Formula; Symmetry; System; Method; Remark; Result; measured
monoclinic In2Ga3P3As2; No. 8; -; PET-OMAD-S+D3(BJ) (machine-learned potential); -; lowest Γ-point phonon frequency excluding acoustic modes (imaginary reported as negative) 54.97 cm^-1; -
trigonal CsRbBr2; No. 164; -; MACE-MPA-0 (machine-learned potential); without LO-TO splitting; maximum zone-center phonon frequency (no LO-TO splitting) 84 cm^-1; -
CrPSe4; -; two-dimensional structure, ε_biax = +1.2% in plane; PBEsol; -; "mean nearest-neighbour distance 2.271 Å; vertical height h between the lowest and highest atoms 3.751 Å; minimum first-shell coordination distance d_min of Se 2.198 Å; longest Se bond length in the first coordination shell 2.547 Å"; -
tetragonal Mo; No. 139; -; PBE; -; "N(E) within ~0.4 eV of EF 0.931 states/eV per atom; Γ-point frequency of the computational cell's topmost phonon branch 271.0 cm^-1"; -
Ga2SeS; -; two-dimensional structure; PBE+D3(BJ); doubtful; ionisation energy 5.88 eV; -
hexagonal B2NP; No. 187; at 1 GPa; PBE+D3(BJ); -; dilatation ΔV/V -3.621 %; -
monoclinic Al8PAs7; No. 6; cell parameters taken from Ga8PAs7; PBE; -; calculated energy gap 1.42 eV; -
orthorhombic Hf3MoN2; No. 38; uniaxially strained by +1.2% along [001]; PET-OMat-S (machine-learned potential); -; "strain energy 1.978 meV per atom; uniaxial normal stress (compression negative) 3.564 GPa"; -
hexagonal W3MoSe8; No. 187; +1% isotropic strain within the (0001) plane; PBE+D3(BJ); -; calculated min. direct gap 1.186 eV; -
Hf2SeSH4; P4/mmm; -; PET-MAD-S 1.6 (machine-learned potential); without LO-TO splitting; maximum zone-center phonon frequency (no LO-TO splitting) 1440 cm^-1; -
CuO; P42/mnm; -; PET-OMat-S (machine-learned potential); doubtful: the cell is unstable against strain in DFT; bulk modulus B 131 GPa; -
Ba3SnNb2O9; P-3m1; -; PBEsol; -; "length of lattice vector a 5.886 Å; unit-cell edge length c 7.636 Å; D_calc 6.237 g/cm3; mean nearest-neighbour distance 2.170 Å; minimum first-shell coordination distance d_min of O 1.904 Å; longest O bond length in the first coordination shell 2.117 Å"; -
tetragonal FePt2Ni9; No. 123; uniaxially strained by +2% along [001]; PBEsol; -; calculated energy gap 0.00 eV; -
rhombohedral YAlN2; No. 166; -; PBEsol; -; "directional harmonic mean hole mass ⟨1/mh*⟩⁻¹ 0.444 m₀; shear modulus (VRH average) 101.2 GPa; polycrystalline Young's modulus (Hill) 259.6 GPa; elastic tensor component C11 350.1 GPa; elastic tensor component C12 138.3 GPa"; -
tetragonal K2MnAs2O7; No. 113; -; r²SCAN; -; magnetization M 0.00 μ_B/atom; -
trigonal SrMg2N2; No. 164; -2.4% isotropic strain within the (0001) plane; PBE0; -; calculated energy gap 3.53 eV; -
rutile-type ZrO2; -; -; PBEsol; -; "length of lattice vector a 4.854 Å; unit-cell edge length c 3.243 Å; D_calc 5.356 g/cm3; mean nearest-neighbour distance 2.098 Å; closest interatomic contact involving zirconium 2.098 Å"; ZrO2 (phase not stated): density 5.8 g/cm³ (ceramic, 298 K)
trigonal VNb2N3; No. 164; -; PBEsol; -; calculated energy gap 0.00 eV; -
tetragonal La2FeCoSi2; No. 115; -1.5% isotropic strain within the (001) plane; PET-OMat-S (machine-learned potential); -; volume 19.5 Å³ per atom; -
hexagonal ZnTe; No. 186; -; PBEsol; doubtful; low-frequency dielectric constant 11.3; ZnTe (F-43m): static permittivity 10.1 (300 K)
monoclinic TaAlAs; No. 5; -; PBEsol; -; "D_calc 9.801 g/cm3; mean nearest-neighbour distance 2.626 Å; length of lattice vector a 4.915 Å; b 8.581 Å; unit-cell edge length c 6.820 Å; angle between the a and c axes of the conventional cell 91.31 degrees"; -
ZrSiS; P4/nmm; +1.6% uniaxial strain along [100]; PBE; doubtful: differences from other cells or methods may come from unequal k-meshes, smearings or other settings; lowest Γ-point phonon frequency excluding acoustic modes (imaginary reported as negative) 125.0 cm^-1; -
Na2PdC2; P-3m1; -; PBEsol; without LO-TO splitting; maximum zone-center phonon frequency (no LO-TO splitting) 1845 cm^-1; highest zone-centre phonon 1862 cm⁻¹ (powder, Raman)
monoclinic Bi5Sb3Te12; No. 6; -; PBEsol; -; volume 32.8 Å³ per atom; -